First-principles data

Compound	Symmetry	System	Functional	Remark	Result	experiment
orthorhombic HgGa$_{2}$S$_{4}$ (mercury gallium sulfide)	Ama2	-	r2SCAN	-	calculated band gap 1.06 eV	HgGa2S4 (I-4): band gap = 2.84 eV
monoclinic ScIn$_{3}$Ga$_{2}$P$_{6}$	Cm	-	LDA	-	average electron effective mass 0.11 mₑ	-
tetragonal Ca$_{2}$TiSnO$_{6}$	P4/mmm	-	rigid-ion Morse (force field)	-	volume 12.2 Å^3/atom	-
CsCu2Cl3	Cmcm	-	revTPSS	doubtful: it includes the strain energy of another functional's geometry	ΔH$_{f}$ -0.90 eV atom⁻¹	-
YSc4N5	I4/m	-1% biaxial strain in the (110) plane	HSE06	-	calculated minimum direct energy gap 1.513 eV	-
orthorhombic P (elemental phosphorus)	Cmce	-	TPSS	-	N(E) within ~0.2 eV of E$_{F}$ 0.035 states/eV per atom	-
monoclinic SiGe	Cm	-	HSEsol	-	calculated minimum direct energy gap 1.076 eV	-
cubic BaCaYBiO$_{6}$	F$\bar{4}$3m	-	LDA	-	average electron effective mass 0.37 mₑ	-